| formula | space group | case | measured | theory | remark | result |
|---|---|---|---|---|---|---|
| NaLi6Sc | R-3m | (10-10) surface, 4.3 Å film | - | RPBE | doubtful: it includes the strain energy of another functional's geometry | E_surf 0.6 J/m2 |
| ordered Mg0.5Zn0.5O | Cm | neutral oxygen vacancy (VO) (next to 1 Mg and 3 Zn), under -2% of biaxial strain in the (10-10) plane, 32-atom cell, from the pure elements | - | SCAN | doubtful: it includes the strain energy of another functional's geometry | energy of formation 4.8 eV |
| ordered Ga0.75Al0.25Sb | R3m | titanium dopant on a gallium site (TiGa) (site 1 of 3), 1 in 12 | - | PBE | doubtful | substitution energy E_sub 1.0 eV |
| ideal β-cristobalite SiO2 | - | - | volume 15.04 Å³/atom (diffraction) | SevenNet-0 (machine-learned potential) | - | cell volume per atom 17 Å^3/atom |
| GaN | - | (10-10) surface, 5.6 Å film | GaN (P63mc): ionisation energy 7.5 eV (p-type; sum of electron affinity and band gap) | PBE | - | ionization energy 5.7 eV |
| In5GaSbPAs4 | Pm | - | - | PBE | - | mixing energy relative to In5GaP2As4 and In5GaSb2As4 in the Pm structure 18.34 meV per atom |
| A-type Y2O3 | - | nitrogen dopant on an oxygen site (NO) (6-fold site), 16.7% N | - | r2SCAN | - | lattice parameter a 3.686 Å; c-axis length 5.846 Å; average of the 6 shortest interatomic distances from the doping site 2.582 Å; volumetric strain based on volume per atom 1.588 % |
| CsCl-type HgLi | - | - | - | PBEsol | - | electronic DOS in a window of about ±0.2 eV centered on the Fermi energy 0.295 states/eV per atom; average v_F 12.22 10⁵ m/s |
| MnP-type WP | - | (001) surface, 6.2 Å film | - | r2SCAN | - | average distance from each atom to its closest neighbor 2.449 Å; slab thickness between the outermost nuclei 5.243 Å; shortest interatomic distance 2.440 Å |
| BiSbSeTe2 | - | silicon dopant on an antimony site (SiSb) in a sheet, 1 in 4 | - | PBEsol | - | lattice parameter a 4.174 Å; unit-cell parameter b 7.251 Å; thickness t measured between outermost atomic centres 7.175 Å; average of the 6 shortest interatomic distances from the doping site 2.733 Å; relative change in area per atom -1.164 % |
| Mo2WS6 | Cm | isolated sheet, 2 layers | - | PBEsol | doubtful | ionization energy 5.5 eV |
| InTe | - | lead dopant on an indium site (PbIn) in a sheet, 5.56% Pb | - | PBEsol | doubtful: the k-mesh, or the interpolation on it, may be too coarse | WF 4.5 eV |
| IrO2 | P42/mnm | (001) surface, 6.4 Å film | - | SevenNet-0 (machine-learned potential) | - | E_surf 1.5 J/m2 |
| ordered Sc0.6Al0.4N | C2/m | neutral aluminum-on-scandium antisite defect (AlSc) (site 1 of 2), 30-atom cell, from the pure elements | - | PBEsol | - | energy of formation 1.6 eV |
| ordered Ga0.25Al0.75As | P1 | neutral aluminum vacancy (VAl) (site 3 of 3), 32-atom cell, from the pure elements | - | LDA | doubtful: it includes the strain energy of another functional's geometry | energy of formation 4.2 eV |
| GeSi3C4 | P3m1 | B substituting for C (site 1 of 4), 1 in 16 | - | PBEsol | - | lattice parameter a 3.131 Å; c-axis length 10.31 Å; average of the 4 shortest interatomic distances from the doping site 1.958 Å; volumetric strain based on volume per atom 1.363 % |
| Sc2H3P3O9 | P63/m | neutral hydrogen vacancy (VH), 34-atom cell | - | r2SCAN0 | - | calculated highest occupied to lowest unoccupied eigenvalue gap 4.605 eV; net spin magnetic moment per cell 1 μB; largest local spin magnetic moment μ_spin 0.106 μB |
| ordered Sc0.5Al0.5N | R3m | (11-20) surface, 11.5 Å film | - | BLYP | - | calculated E_g^dir 1.878 eV |
| La5Sb3 | P63/mcm | lead dopant on an antimony site (PbSb), 1 in 12 | - | r2SCAN | - | electronic DOS in a window of about ±0.4 eV centered on the Fermi energy 0.954 states/eV per atom |
| PdNi2TaTi2Ge3 | Amm2 | - | - | PBEsol | - | density 9.333 g/cc; average distance from each atom to its closest neighbor 2.452 Å; lattice parameter a 3.708 Å; unit-cell parameter b 10.73 Å; c-axis length 6.424 Å; average nearest-neighbor distance around Pd (CN = 4) 2.500 Å |
| alpha-Bi2Te3 | - | isolated sheet, 1 layer | - | LDA (VWN) | - | reciprocal of the direction-averaged inverse hole effective mass 0.528 mₑ |
| Bi3SbSeTe5 | Cm | isolated sheet, 3 layers | - | MACE-MPA-0+D3(BJ) (machine-learned potential) | - | cleavage energy E_cl 0.4 J/m2 |
| Al2Ga4As5Sb | Pm | bismuth dopant on an antimony site (BiSb), 1 in 4 | - | PBEsol | - | lattice parameter a 7.054 Å; unit-cell parameter b 4.063 Å; c-axis length 9.978 Å; average of the 4 shortest interatomic distances from the doping site 2.654 Å; volumetric strain based on volume per atom 0.557 % |
| ordered Sn0.25Si0.75O2 | Cmmm | boron dopant on a silicon site (BSi) (site 2 of 2), 1 in 6 | - | PBEsol | - | lattice parameter a 6.201 Å; unit-cell parameter b 6.482 Å; c-axis length 5.521 Å; average of the 6 shortest interatomic distances from the doping site 1.815 Å; volumetric strain based on volume per atom 4.000 % |
| GaBP2 | R3m | zinc dopant on a gallium site (ZnGa), 1 in 7 | - | LDA | - | substitution energy E_sub 0.3 eV |
| Al2Si2O7 | C2/c | (001) surface, 4.4 Å film | - | PBEsol | - | E_surf 1.5 J/m2 |
| beta1-Cu3Al | Fm-3m | - | - | LDA | - | electronic DOS in a window of about ±0.2 eV centered on the Fermi energy 0.270 states/eV per atom; average v_F 11.87 10⁵ m/s |
| 1T-HfS2 | P-3m1 | - | band gap 1.96 eV | HSE06 | - | calculated electronic band gap 1.6 eV |
| Mg3Se2S | Cmc21 | (010) surface, 7.2 Å film | - | HSE06@PBE | - | ionization energy 7.0 eV |
| Fe3Si | Fm-3m | - | volume 11.34 Å³/atom (diffraction) | PET-OMat-S (machine-learned potential) | - | cell volume per atom 11 Å^3/atom |
| Sc4C3N | Pm-3m | - | - | MACE-MPA-0 (machine-learned potential) | - | v_t (polycrystal) 4.511 km s⁻¹; θ_D from the mean sound velocity 643.6 K |
| Pd6GeSi2 | P-62m | (10-10) surface, 22.7 Å film | - | PBEsol | - | calculated electronic band gap 0.0 eV |